When neutral Cu at an interstitial site (Cu_i) in zinc metasilicate (ZnSiO3) (space group P-1) (calculated in a cell of 30 atoms) is calculated with GGA-PBEsol, the largest shift of a host atom is 0.374 Å.
We ran GGA-PBE on a (100) slab of ordered SrZr0.5Ti0.5O3 (space group I4/m) (8.5 Å thick film) and found that its electron affinity is 3.06 eV.
When a neutral O vacancy (site 2 of 4) in LaYTa2O8 (space group P2) (24-atom cell, from the pure elements) is calculated with MACE-MPA-0 (machine-learned potential), the formation energy is 6.31 eV.
When the (001) surface of stishovite (SiO2) (space group P42/mnm) (6.7 Å film) is calculated with PBEsol+D3, the electron affinity is 4.40 eV. Experimentally, SiO2 (amorphous) has an electron affinity of 0.9 eV (300 K, approximate).
When BiSb3Se2S4 (space group Cm) is calculated with PET-OMAD-S+D3(BJ) (machine-learned potential), the shear modulus (Hill average) is 22.49 GPa, the Young's modulus (Hill average) is 58.19 GPa, the highest zone-centre vibration of the computed cell is 263.3 cm⁻¹ and the Poisson's ratio (Hill average) is 0.294.
We ran GGA-PBE on SrCuP (space group P63/mmc) and found that its volume is 21.2 Å³/atom.
When Zr3C2N (space group Immm) is calculated with GGA-PBE, the volume is 12.8 Å³/atom.
When a (001) slab of ordered Hf0.5Zr0.5O2 (space group P21) (15.7 Å thick film) is calculated with GGA-PBE, the ionization energy is 3.80 eV.
When a (111) slab of face-centered cubic rhodium (15.3 Å thick film) is calculated with GGA-PBE (remark: doubtful: the k-mesh, or the interpolation on it, may be too coarse), the density of states within about 0.2 eV of the Fermi level is 1.496 states/eV per atom.
We ran PBE0 on InScGaAlO6 (space group R3) and found that its calculated band gap is 5.79 eV.
When a (110) slab of WAs (space group I41md) (4.7 Å thick film) is calculated with GGA-PBEsol, the density of states within about 0.2 eV of the Fermi level is 0.585 states/eV per atom.
We ran PET-MAD-S 1.6+D3(BJ) (machine-learned potential) on Zn3SSeTe (space group Cm) and found that its bulk modulus is 62 GPa.
We ran SevenNet-0 (machine-learned potential) on ScZnAlO4 (space group R3m) and found that its elastic constant C44 is 59.65 GPa.
When the (11-20) surface of MnCo (space group P-6m2) (8.5 Å film) is calculated with GGA-PBEsol (remark: doubtful), the density of states within about 0.2 eV of the Fermi level is 1.946 states/eV per atom.
When the (010) surface of Sn2Sb2Se5 (space group Cm) (8.9 Å film) is calculated with GGA-PBE, the ionization energy is 4.65 eV.
When a neutral Sn vacancy (VSn) in a sheet of Sn2ZrPtS4Se4 (calculated in a cell of 36 atoms) is calculated with GGA-PBE, the electron affinity is 5.31 eV.
When a freestanding sheet of orthorhombic germanium monosulfide (number of layers: 1) is calculated with HSE06@PBE, the ionization energy is 5.43 eV. When GeS (orthorhombic layered, Pnma) is measured, the ionisation energy is 5.74 eV (XPS).
When a (100) slab of ordered W0.25Mo0.75 (space group C2/m) (13.3 Å thick film) is calculated with GGA-PBEsol, the surface energy is 3.21 J/m2.
When a (11-20) slab of PbSi2Ge3 (space group P3m1) (8.3 Å thick film) is calculated with GGA-PBEsol, the electron affinity is 4.61 eV.
We ran GGA-PBE on the (100) surface of HfNi2Si2 (space group I4/mmm) (5.6 Å film) and found that its density of states within about 0.2 eV of the Fermi level is 0.763 states/eV per atom.
When substitutional Si on the C site (SiC) (site 2 of 3) in Zr8C3N5 (space group Cm) (on 1 of 9 sublattice sites) is calculated with GGA-PBEsol, the lattice constant a is 10.85 Å, the lattice constant b is 3.274 Å, the lattice constant c is 11.34 Å, the mean distance from the doped site to its 6 nearest neighbours is 2.463 Å and the change in volume per atom is 1.981 %.
When 2H-silver is calculated with GGA-PBEsol, the lattice constant a is 2.864 Å and the lattice constant c is 4.702 Å. As measured, it has a = 2.93, c = 4.79 Å (diffraction).
When CoNiSi2 (space group Pmn21) is calculated with r²SCAN, the formation energy is -0.46 eV/atom.
When ordered Y2In2Al0.5Ga0.5N5 (space group P2/m) is calculated with SevenNet-0+D3(BJ) (machine-learned potential), the volume is 12.6 Å³/atom.
When PtPdSi (space group Amm2) is calculated with GGA-PBEsol, the lattice constant a is 3.508 Å, the lattice constant b is 11.19 Å, the lattice constant c is 6.463 Å, the density is 12.95 g/cm³, the mean distance to the nearest neighbour is 2.442 Å and the mean distance from Pt to its 4 nearest neighbours is 2.541 Å.
When titanium aluminum carbide 312 MAX phase is calculated with r²SCAN (remark: doubtful: the average over energy may be far from the value at the Fermi level itself, and can even change the other way), the density of states within about 0.4 eV of the Fermi level is 0.292 states/eV per atom.
When a (110) slab of TiAl4 (space group C2/m) (9.0 Å thick film) is calculated with GGA-PBE, the surface energy is 1.28 J/m2.
When a neutral In vacancy in InGaN2 (space group P-4m2) (32-atom cell, from the pure elements) is calculated with GGA-PBE, the formation energy is 5.43 eV.
When a (001) slab of rock-salt zinc oxide (space group Fm-3m) (4.3 Å thick film) is calculated with PW91 (remark: doubtful: it includes the strain energy of another functional's geometry), the surface energy is 0.51 J/m2.
When neutral antisite S on the Se sublattice (SSe) in La2SSe2 (space group P-6m2) (relative to the pure elements, supercell of 35 atoms) is calculated with MACE-MPA-0 (machine-learned potential), the formation energy is -0.11 eV.
We ran GGA-PBEsol on ordered ScAs0.25P0.75 (space group Pm-3m) and found that its transverse speed of sound in a polycrystal is 4.063 km/s and its elastic Debye temperature is 506.8 K.
We ran DFT-LDA on a (101) slab of MgTaNbO6 (space group P-421m) (8.4 Å thick film) and found that its electron affinity is 5.23 eV.